Calculated properties

Al6P5As [No. 115], ε_[001] = -1.6%, uniaxial by HSE06 => calculated minimum direct band gap 2.096 eV
Sr2IrH5 [I4mm], +3.6% uniaxial strain along [001] by rSCAN => calculated minimum direct band gap 0.853 eV
hafnium germanate (HfGeO4) [No. 119] by HSE06 => calculated minimum direct band gap 5.261 eV
Fr2TlGaCl6 [No. 225], with the lattice vectors of Fr2TlInCl6 by r²SCAN+SOC => calculated minimum direct band gap 3.527 eV
YSc2In2N5 [R-3m], -1.5% biaxial strain in the (0001) plane by r2SCAN => calculated minimum direct band gap 2.090 eV
CaMg2P2 [No. 164], ε_[0001] = -2.4%, uniaxial by HSE06 => calculated minimum direct band gap 3.190 eV
silver aluminium selenide (AgAlSe2) [No. 84] by DD-PBE0+SOC => calculated minimum direct band gap 4.286 eV; vs expt.: AgAlSe2 (chalcopyrite, I-42d): band gap = 2.55 eV
selenium oxydifluoride (SeOF2) [No. 1] by optPBE-vdW => calculated minimum direct band gap 3.915 eV
CdInGaSe2Te2 [No. 5], under an applied pressure of 4 GPa by HISS => calculated minimum direct band gap 2.232 eV
Lu2Tl2SSe3 [No. 156] by HSE06 => calculated minimum direct band gap 2.861 eV
BaCdOSe [No. 186] by HSE06 => calculated minimum direct band gap 2.623 eV
CaCd2P2 [No. 164] by PBEsol => calculated minimum direct band gap 0.851 eV; vs expt.: band gap = 1.58 eV (powder, photoluminescence)
Mg2CdBN3 [No. 194] by TPSSh => calculated minimum direct band gap 0.396 eV
In4PAs2Sb [No. 111] by HSE06 => calculated minimum direct band gap 0.288 eV
Ba2Y2O5 [No. 12], ε_[100] = -1.5%, uniaxial by ωB97X => calculated minimum direct band gap 9.361 eV
Pb2HgZn3O6 [No. 156] by CAM-B3LYP => calculated minimum direct band gap 3.901 eV